DFT results

With PBE+SOC, we obtain for a (110)-oriented surface of CsCl-type KI (d_slab = 9.2 Å) an E_vac − E_CBM of 1.54 eV. Experimentally, KI (Fm-3m) has an electron affinity of 1.1 eV.
Calculations on monoclinic CoNiSi4 in C2/m with DFT (LDA) (remark: doubtful: it includes the strain energy of another functional's geometry) yield a formation enthalpy of -0.49 eV atom⁻¹.
Calculations on BaSrO4 in Pmn21 with DFT-PBEsol yield a lattice parameter a of 5.074 Å, a b of 8.161 Å, a unit-cell parameter c of 5.497 Å, a mass per unit volume of 4.216 g/cc, a mean nearest-neighbour (NN) spacing of 1.843 Å and a separation of the closest pair of atoms of 1.489 Å.
Calculations on HfMgB4 in Immm with DFT-PBEsol yield a DOS near E_F (about ±0.4 eV) of 0.209 states/eV per atom.
Calculations on a neutral In vacancy in Sc2InAl2N5 in R-3m (40-atom cell) with DFT-PBEsol yield a computed largest E_g near the Fermi energy of 0.796 eV and a computed energy of the lowest unoccupied state relative to the highest occupied state of 0.000 eV.
With DFT-PBE, we obtain for the (11-20) surface of InGa4Sb5 in R3m (6.7 Å film) an E_vac − E_VBM of 4.60 eV.
With revPBE+D3(BJ), we obtain for a two-dimensional structure of rhombohedral Ga2TeSe in R3m (1 monolayer) a computed minimum direct energy gap of 1.342 eV. In experiments on GaTe0.5Se0.5 (alloy, monoclinic, C2/m), the band gap is 1.8 eV (nanostructure, photoluminescence).
Calculations on a (111)-oriented surface of cubic Al3Zn in Pm-3m (d_slab = 11.6 Å) with DFT (LDA) (remark: doubtful: it includes the strain energy of another functional's geometry) yield a surface energy σ of 0.96 J/m2.
With MACE-MPA-0 (machine-learned potential), we obtain for L12 AlNi3 an alloy formation energy referenced to the Fm-3m phases of aluminum and nickel of -426.2 meV/atom.
With SevenNet-l3i5+D3(BJ) (machine-learned potential), we obtain for a two-dimensional structure of rhombohedral GaS in R-3m (3 layers thick) a cleaving energy of 0.31 J/m2.
Calculations on monoclinic MoCrSi4 in C2/m with DFT-PBE yield a DOS near E_F (about ±0.4 eV) of 0.151 states/eV per atom.
With DFT-PBE, we obtain for the (11-20) surface of MgPbSSe in R3m (6.1 Å film) an E_vac − E_VBM of 4.57 eV.
Calculations on monoclinic Hf2ZrGeSi2N8 in C2 with DFT-PBE yield a formation enthalpy of -1.12 eV atom⁻¹.
Calculations on rhombohedral ZnCdSiGeO6 in R3 with DFT-PBEsol yield a formation enthalpy of -1.79 eV atom⁻¹.
With DFT-r2SCAN, we obtain for a neutral boron antisite on the aluminum site (B_Al) in rhombohedral AlBN2 in R3m (supercell size: 28 atoms) an average outward displacement of the defect's nearest neighbors of -0.185 Å and a maximum displacement of a host atom from its unrelaxed position of 0.188 Å.
With DFT-r2SCAN, we obtain for a neutral vacancy on the sulfur sublattice (V_S) in β-NaS (supercell size: 32 atoms) a maximum displacement of a host atom from its unrelaxed position of 0.314 Å.
With DFT-PBEsol, we obtain for rhombohedral GeSb2Te4 in R3m a computed largest E_g near the Fermi energy of 0.220 eV and a computed energy of the lowest unoccupied state relative to the highest occupied state of 0.220 eV.
With DFT-PBEsol, we obtain for a neutral Al-on-Pd antisite (next to 6 Al, 2 Pd and 4 Sc) in Sc2Pd3Al3 in P-4m2 (32-atom cell, from the pure elements) a defect formation enthalpy ΔH_f of 0.26 eV.
Calculations on the (111) surface of L12 Pt3Mn in Pm-3m (11.3 Å film) with DFT-PBE yield a DOS near E_F (about ±0.2 eV) of 0.912 states/eV per atom, a degree of spin polarisation around E_F of 7.38 % and a maximum local spin moment of 4.022 μB.
Calculations on a neutral vacancy on the oxygen sublattice (V_O) (next to 2 Al) in rhombohedral InAlO3 in R32 (40-atom supercell, referenced to the pure elements) with SevenNet-0+D3(BJ) (machine-learned potential) yield a defect formation enthalpy ΔH_f of 5.07 eV.
With PBE0@PBE, we obtain for a sheet of Ge2TeS a computed band gap of 2.23 eV.
Calculations on the (100) surface of GaAlN2 in Pmn21 (4.8 Å film) with HSE06@PBE yield an E_vac − E_CBM of 3.56 eV.
With DFT-PBE, we obtain for a (001)-oriented surface of rock salt ZrN in Fm-3m (d_slab = 6.9 Å) a work function Φ of 2.33 eV. Measurements on ZrN (Fm-3m) find a work function of 3.9 eV.
Calculations on trigonal SnSi2Ge3 in P3m1 with PET-OMAD-S (machine-learned potential) yield a cell volume per atom of 23.5 Å³/atom.
Calculations on cubic MgZnRh4O8 in F-43m with DFT-PBE yield a computed largest E_g near the Fermi energy of 0.816 eV and a computed energy of the lowest unoccupied state relative to the highest occupied state of 0.816 eV.
Calculations on orthorhombic BaCaTi2O6 in Amm2 with DFT-r2SCAN yield a lattice parameter a of 7.797 Å, a b of 5.580 Å and a unit-cell parameter c of 5.634 Å.
With SevenNet-l3i5+D3(BJ) (machine-learned potential), we obtain for AlGaO3 in R3c a formation enthalpy of -2.50 eV atom⁻¹.
With revPBE, we obtain for gold substituting for palladium (Au_Pd) (site 2 of 4) in monoclinic Pd4SiGe3 in P21/m (dopant: Au, 6.25%) a DOS near E_F (about ±0.4 eV) of 0.285 states/eV per atom.
With DFT-PBE, we obtain for a (100)-oriented surface of tetragonal PdNiGe in P4/nmm (d_slab = 9.0 Å) (remark: doubtful: it includes the strain energy of another functional's geometry) a surface energy σ of 1.57 J/m2.
With DFT-PBEsol, we obtain for a (110)-oriented surface of B2 PdCu in Pm-3m (d_slab = 10.5 Å) (remark: doubtful) a DOS near E_F (about ±0.2 eV) of 0.752 states/eV per atom.
Calculations on Co2ZrSi2 in I4/mmm with DFT-r2SCAN yield a DOS near E_F (about ±0.2 eV) of 0.433 states/eV per atom.
With PET-MAD-S 1.6 (machine-learned potential), we obtain for the (001) surface of NaH in Fm-3m (16.8 Å film) a surface energy σ of 0.28 J/m2.